{"compound": "Cr7Si", "space_group": "Pm-3", "method": "MACE-MPA-0 (machine-learned potential)", "volume per atom [Å³ per atom]": 11.6}
{"compound": "HgSnSTe", "space_group": "R3m", "method": "PBEsol", "volume per atom [Å³ per atom]": 25.3}
{"compound": "MnFePt₂Ni₄", "space_group": "Pmm2", "method": "r2SCAN", "volume per atom [Å³ per atom]": 12.4}
{"compound": "CuCd₂ScTe₄", "space_group": "Aem2", "method": "HSE06", "volume per atom [Å³ per atom]": 33.0}
{"compound": "AuCN", "space_group": "P6mm", "method": "HSE06+D3", "volume per atom [Å³ per atom]": 18.5}
{"compound": "WCrPd₄", "space_group": "P4/mmm", "method": "r2SCAN", "remark": "not the ground state; doubtful", "volume per atom [Å³ per atom]": 14.4}
{"compound": "Ni₄Pd₃In₃", "space_group": "P2/m", "method": "PBEsol", "volume per atom [Å³ per atom]": 15.6}
{"compound": "Sr₁₀N₄SeS₃", "space_group": "P1", "system": "-3% biaxial strain in the (010) plane", "method": "r²SCAN+D3(BJ)", "volume per atom [Å³ per atom]": 24.0}
{"compound": "Cd₄SeSPo₂", "space_group": "Fmm2", "method": "HSE06", "volume per atom [Å³ per atom]": 32.5}
{"compound": "ZnGeSb₂", "space_group": "R3m", "method": "r2SCAN", "volume per atom [Å³ per atom]": 28.7}
{"compound": "Pb₂CdSnTe₄", "space_group": "Cmme", "method": "PBEsol", "remark": "doubtful: it relaxed to a cell whose proportions differ from the given one's by over 8%", "volume per atom [Å³ per atom]": 31.2}
{"compound": "Na2H11PO8", "space_group": "Pmn21", "system": "-1.5% uniaxial strain along [100]", "experiment": "unstrained Na2H11PO8 (Pmn21): volume = 9.72 Å³/atom (diffraction)", "method": "rVV10", "volume per atom [Å³ per atom]": 9.5}
{"compound": "AgScInAl", "space_group": "Pmmm", "method": "PBEsol", "volume per atom [Å³ per atom]": 18.9}
{"compound": "Ba₂VO₄", "space_group": "I4/mmm", "method": "HSE06", "volume per atom [Å³ per atom]": 15.0}
{"compound": "MoAu4", "space_group": "C2/m", "method": "PBEsol", "volume per atom [Å³ per atom]": 16.7}
{"compound": "Y2Pt4ZnGa3", "space_group": "P-4m2", "method": "LDA", "volume per atom [Å³ per atom]": 17.5}
{"compound": "CSe", "space_group": "Pnma", "system": "at 1 GPa", "method": "r²SCAN+rVV10", "volume per atom [Å³ per atom]": 23.5}
{"compound": "MgHgCdS₃", "space_group": "P3m1", "method": "LDA", "volume per atom [Å³ per atom]": 23.9}
{"compound": "HfRh₄In₂Si", "space_group": "P4/mmm", "system": "-2% biaxial strain in the (001) plane", "method": "r2SCAN", "volume per atom [Å³ per atom]": 15.4}
{"compound": "Cr4BC", "space_group": "P4/mbm", "method": "r²SCAN+rVV10", "volume per atom [Å³ per atom]": 9.0}
{"compound": "ScIrCoGe", "space_group": "F4̄3m", "method": "r2SCAN", "volume per atom [Å³ per atom]": 14.4}
{"compound": "Ga₂F₃", "space_group": "C2/m", "method": "PET-MAD-S 1.6 (machine-learned potential)", "volume per atom [Å³ per atom]": 14.3}
{"compound": "LaGa₂", "space_group": "P6/mmm", "system": "+2% uniaxial strain along [1-100]", "experiment": "unstrained LaGa2 (P6/mmm): volume = 23.71 Å³/atom (diffraction)", "method": "HSE06", "volume per atom [Å³ per atom]": 24.3}
{"compound": "paramontroseite VO2", "space_group": "Pnma", "system": "-2.4% biaxial strain in the (010) plane", "experiment": "unstrained VO2 (Pnma): volume = 11.21 Å³/atom (diffraction)", "method": "PBEsol", "volume per atom [Å³ per atom]": 10.0}
{"compound": "TaNbC₂", "space_group": "C2/m", "method": "PET-MAD-S 1.6 (machine-learned potential)", "volume per atom [Å³ per atom]": 11.2}
{"compound": "1T-VSe₂", "system": "at 0.5 GPa", "method": "r²SCAN+rVV10", "volume per atom [Å³ per atom]": 20.3}
{"compound": "Ag₂CoSnS₄", "space_group": "I4̄", "method": "HSE06", "volume per atom [Å³ per atom]": 23.1}
{"compound": "Ba3Cu4Sb4", "space_group": "C2/m", "system": "at 8 GPa", "method": "PBEsol", "volume per atom [Å³ per atom]": 22.9}
{"compound": "magnetite (Fe3O4)", "space_group": "Fd-3m", "system": "+1% uniaxial strain along [110]", "experiment": "unstrained Fe3O4 (Fd-3m): volume = 10.54 Å³/atom (12 K, diffraction)", "method": "MACE-MPA-0 (machine-learned potential)", "volume per atom [Å³ per atom]": 11.5}
{"compound": "MoPd₄Ag", "space_group": "Pmmm", "method": "EAM (force field)", "volume per atom [Å³ per atom]": 15.6}
{"compound": "Mg₃P₂", "space_group": "C2/m", "system": "-2.4% biaxial strain in the (001) plane", "experiment": "unstrained Mg3P2 (Pn-3m): volume = 20.75 Å³/atom (diffraction)", "method": "HSE06", "volume per atom [Å³ per atom]": 19.2}
{"compound": "CsTlIn2Cl4", "space_group": "P2/m", "method": "r2SCAN", "volume per atom [Å³ per atom]": 35.2}